Ti2CoPb in F-43m; DFT-LDA; volume per atom 15.5 Å^3/atom
ReFe2Ni in P4/mmm, at 2.5 GPa; mBEEF; theoretical band-gap energy 0.00 eV
Ra2YBiO6 in C2/m; DFT (PBEsol); theoretical band-gap energy 2.08 eV
Al3AsSb2 in I-4m2, +3% uniaxial strain along [001]; TASK; theoretical direct gap Eg,dir 1.979 eV
wurtzite ZnSe in P63mc, +0.5% uniaxial strain along [11-20]; r2SCAN meta-GGA (remark: without LO-TO splitting); highest optical phonon frequency at Γ 213 cm-1 [lab value: unstrained ZnSe (zincblende, F-43m): highest zone-centre phonon 207 cm⁻¹ (Raman scattering)]
SnGeSTe in Pmn2_1; DFT-LDA (remark: doubtful: the gap is so narrow that the bands may be inverted); hole eff. mass (directional harmonic avg.) 0.210 mₑ
RuCo2Ag in P3m1; PET-OMat-S (machine-learned potential); lowest q = 0 optical phonon frequency ν_opt (minus sign if imaginary) 62.79 cm-1
Be3Hg2ZnSe6 in P3m1, on the lattice of Be3Hg2ZnS6; HSE06 hybrid DFT; theoretical direct gap Eg,dir 1.006 eV